First-principles data

crystal, symmetry, method, mean atomic volume [Å^3/atom], experiment
PuHCl3, P-1, r²SCAN+rVV10, 23.2, -
Rb2USb3O12, R-3m, r²SCAN, 16.2, -
Bi₂Ba₃Se₆, "C2/m, monoclinic", r²SCAN+rVV10, 32.8, -
Rh₂RuLa₈, "C2/m, monoclinic", r²SCAN, 33.4, -
Be₂Pa₃Si₄, "C2/m, monoclinic", r²SCAN, 17.6, -
BiAuCa, "P6₃mc, hexagonal", r²SCAN+rVV10, 25.7, BiAuCa (F-43m): volume = 26.80 Å³/atom (diffraction)
Ga₄AuPdY₂, "Amm2, orthorhombic", r²SCAN, 18.6, -
Y3Zn2In4, C2/m, r²SCAN, 23.4, -
ZrY₅Sb₆, "C2/m, monoclinic", r²SCAN+rVV10, 28.5, -
Hf₃GeN, "Cmcm, orthorhombic", r²SCAN, 16.1, -
C₂H₉B₃Cl₂N₄, "P1̄, triclinic", r²SCAN+rVV10, 10.5, "volume = 11.32 Å³/atom (173 K, diffraction)"
K₂AsS₃, "C2/m, monoclinic", r²SCAN+rVV10, 30.0, -
PtPd₆Li, "Fm3̄m, cubic", r²SCAN, 14.6, -
In₂TiZr, "P4/mmm, tetragonal", r²SCAN, 20.7, -
Ni₈Mo, "I4/mmm, tetragonal", r²SCAN, 10.9, -
Rb3CaPb2Cl9, P-3m1, r²SCAN+rVV10, 33.7, -
Cu₃SbS₂, "C2/m, monoclinic", r²SCAN, 18.6, -
RhYB₄, "I4/mmm, tetragonal", r²SCAN, 10.8, -
CH₃NH₃SnCl₃, "Pm, monoclinic", r²SCAN+rVV10, 14.8, -
MoPt2-type Ni₂Cr, -, r²SCAN, 11.1, -
Na₂HgS₂O₈, "C2/c, monoclinic", r²SCAN, 12.8, -
Ga₆RuCa₂, "P3̄m1, trigonal", r²SCAN, 18.6, -
Mg5InAl, C2/c, r²SCAN, 22.2, -
TcInI₆, "C2/m, monoclinic", r²SCAN+rVV10, 38.5, -